Computed values

PET-MAD-S 1.6+D3(BJ) (machine-learned potential) predicts that the (100) surface plane of francium tin iodide Fr$_2$SnI$_4$ [I4/mmm, #139] (12.3 Å thick film) has a surface energy σ of 0.18 J m⁻².
HSE06 hybrid DFT predicts that a neutral H interstitial in rock-salt SrS [Fm-3m] (32-atom cell) (remark: doubtful) has a calculated maximum bandgap in the neighbourhood of the Fermi energy of 1.713 eV. In the lab, undoped SrS (Fm-3m) shows a band gap of 4.1 eV.